Simulation summary

SevenNet-l3i5 (machine-learned potential) run on HfZr2MoN4 (space group No. 47) (remark: without LO-TO splitting) finished: top zone-centre optical mode = 519 cm⁻¹
DFT-r2SCAN run on Ba2LaNbO6 (space group R-3), -1.6% biaxial strain in the (0001) plane (remark: without LO-TO splitting) finished: top zone-centre optical mode = 784 cm⁻¹
DFT (LDA) run on SnBi3 (space group Pmm2) (remark: without LO-TO splitting) finished: top zone-centre optical mode = 92 cm⁻¹
DFT (LDA) run on Na3ReO4 (space group No. 121) (remark: without LO-TO splitting) finished: top zone-centre optical mode = 880 cm⁻¹
rev-vdW-DF2 run on HfSn2O6 (space group No. 162), uniaxial strain ε = +2.4% along [0001] (remark: without LO-TO splitting) finished: top zone-centre optical mode = 700 cm⁻¹
DFT-HSE06 run on Mg2NiZn (space group No. 225) (remark: without LO-TO splitting) finished: top zone-centre optical mode = 279 cm⁻¹
PET-MAD-S 1.6 (machine-learned potential) run on Cd2Zn2SeTe3 (space group No. 8) (remark: without LO-TO splitting) finished: top zone-centre optical mode = 183 cm⁻¹
DFT-PBEsol run on rhombohedral BaTiO3, +2.25% strain along [11-20], no Poisson relaxation (remark: without LO-TO splitting) finished: top zone-centre optical mode = 517 cm⁻¹; vs experiment: unstrained BaTiO3 (R3m): highest zone-centre phonon = 522 cm⁻¹ (single crystal, Raman scattering)
DFT-PBEsol run on Cd2La2CuAgP4 (space group Cm) (remark: without LO-TO splitting) finished: top zone-centre optical mode = 311 cm⁻¹
DFT-PBEsol run on WTa2 (space group No. 2) (remark: without LO-TO splitting) finished: top zone-centre optical mode = 187 cm⁻¹
PET-OMAD-S (machine-learned potential) run on SrCa2Ga4 (space group No. 71) (remark: without LO-TO splitting) finished: top zone-centre optical mode = 201 cm⁻¹
MACE-MPA-0 (machine-learned potential) run on Ti2NbAl5 (space group Pmm2) (remark: without LO-TO splitting) finished: top zone-centre optical mode = 351 cm⁻¹
HSE06+D3 run on 1T-PtS2 (space group No. 164), [1-100], [0001] shear strain component = +1.12% (remark: without LO-TO splitting) finished: top zone-centre optical mode = 352 cm⁻¹; vs experiment: PtS2 (P-3m1): highest zone-centre phonon = 343 cm⁻¹ (film, Raman)
DFT-PBEsol run on CuNbO3 (space group No. 12), -2% (001) biaxial strain (remark: without LO-TO splitting) finished: top zone-centre optical mode = 876 cm⁻¹
DFT-PBEsol run on Cd4Zn2Se2Te3S (space group No. 1), +1% (100) biaxial strain (remark: without LO-TO splitting) finished: top zone-centre optical mode = 276 cm⁻¹
DFT-PBEsol run on Heusler NbCo2Al (space group Fm-3m), +3% shear strain between [001] and [110] (remark: without LO-TO splitting) finished: top zone-centre optical mode = 337 cm⁻¹